DFT results

crystal, space group, case, theory, remark, result, experimental value
BeHgF3, Pm-3m, -, AM05+U, -, density of states within about 0.2 eV of the Fermi energy 0.342 states/eV per atom, -
Mn2Fe4CdPb, No. 166, -, GGA-PBE, -, average volume per atom 14.4 A^3/atom, -
IrCoPdSi6, No. 156, external pressure of 4.5 GPa, GGA-PBEsol, -, average volume per atom 14.1 A^3/atom, -
Zr3TaAl2C2, No. 156, -0.75% strain applied along the [0001] axis, CHGNet 0.3.0 (machine-learned potential), -, E_strain 0.289 meV per atom; tension-positive uniaxial stress -0.787 GPa, -
SnGeSi2O8, Pmmm, -, GGA-PBEsol, -, lowest q = 0 optical phonon frequency ν_opt (minus sign if imaginary) 111.3 cm^-1; average electronic part of the relative permittivity 3.979; long-wavelength index of refraction (isotropic average) 1.995, -
TiMo2VTe8, Pm, "-3.6% biaxial strain in the (001) plane, other dimensions held", PBE+D3(BJ), -, mean nearest-neighbor separation 2.688 Å; shortest Te nearest-neighbour distance 2.632 Å; longest Te bond length in the first coordination shell 2.776 Å, -
ordered Ge0.25Sn0.375Si0.375, No. 160, external pressure of 1.5 GPa, GGA-PBEsol, -, average volume per atom 25.3 A^3/atom, -
BAl3N2P2, No. 6, -, GGA-PBE, without LO-TO splitting, maximum zone-center phonon frequency (no LO-TO splitting) 813 cm^-1, -
La2TiO5, No. 62, +1.6% strain applied along the [100] axis, GGA-PBEsol, -, average volume per atom 15.3 A^3/atom, "unstrained La2TiO5 (Pnma): volume = 15.46 Å³/atom (293 K, diffraction)"
InGa2P2As, No. 44, -, PBE+D3(BJ), -, calculated Eg (direct) 0.783 eV, -
TaSi4C5, No. 44, -, r²SCAN, doubtful: it includes the strain energy of another functional's geometry, formation energy from the elements -0.13 eV/atom, -
TiCrSi4, No. 3, -, GGA-PBE, -, maximum atom-resolved spin moment 0.000 μ_B, -